We ran HSE on Co-Cl boracite (Co$_3$B$_7$O$_{13}$Cl) (R3c, #161) and found that its largest unsigned sphere-projected magnetic moment among cobalt sites is 2.61 μB.
We ran HSE on Pb$_2$VBr$_6$ (R$\bar{3}$, #148) and found that its largest unsigned sphere-projected magnetic moment among vanadium sites is 2.56 μB.
We ran HSE on copper(II) pyrovanadate (C2/c, #15) and found that its largest unsigned sphere-projected magnetic moment among copper sites is 0.70 μB. When Cu2V2O7 (Fdd2) is measured, the ordered moment is 0.84 μB (for Cu, 5 K, neutron powder diffraction).
We ran HSE on Rb3Cr(OH)6 (R-3c) and found that its largest unsigned sphere-projected magnetic moment among chromium sites is 2.52 μB.
When C6H6CuN8O4 (P21/c) is calculated with HSE, the largest unsigned sphere-projected magnetic moment among copper sites is 0.73 μB.
When AcAg$_2$F$_6$ (C2/m, #12) is calculated with HSE, the largest unsigned sphere-projected magnetic moment among silver sites is 0.34 μB.
When K$_2$NaCeCl$_6$ (P2$_1$/c, #14) is calculated with HSE, the largest unsigned sphere-projected magnetic moment among cerium sites is 0.98 μB.
We ran HSE on NiSnF$_4$ (C2/c, #15) and found that its largest unsigned sphere-projected magnetic moment among nickel sites is 1.75 μB.
We ran HSE on Ag2SnF7 (C2/c) and found that its largest unsigned sphere-projected magnetic moment among silver sites is 0.34 μB and its largest unsigned sphere-projected magnetic moment among fluorine sites is 0.15 μB.
When Rb$_2$AgPa$_2$Se$_6$ (C2/m, #12) is calculated with HSE, the largest unsigned sphere-projected magnetic moment among protactinium sites is 0.48 μB.
When VB2O4 (C2/c) is calculated with HSE, the largest unsigned sphere-projected magnetic moment among vanadium sites is 2.19 μB.
When Li$_4$AgCrCl$_8$ (Cmmm, #65) is calculated with HSE, the largest unsigned sphere-projected magnetic moment among chromium sites is 2.78 μB.
We ran HSE on Rb$_3$Mn$_2$PdCl$_9$ (P$\bar{3}$m1, #164) and found that its largest unsigned sphere-projected magnetic moment among manganese sites is 4.38 μB and its largest unsigned sphere-projected magnetic moment among palladium sites is 1.22 μB.
We ran HSE on K$_2$CrF$_8$ (C2/m, #12) and found that its largest unsigned sphere-projected magnetic moment among chromium sites is 0.84 μB and its largest unsigned sphere-projected magnetic moment among fluorine sites is 0.48 μB.
We ran HSE on BaHo2NiO5 (Immm) (remark: 4f moments left out) and found that its largest unsigned sphere-projected magnetic moment among nickel sites is 1.62 μB.
We ran HSE on CsCeCo$_2$F$_8$ (R$\bar{3}$, #148) and found that its largest unsigned sphere-projected magnetic moment among cobalt sites is 2.54 μB and its largest unsigned sphere-projected magnetic moment among cerium sites is 0.95 μB.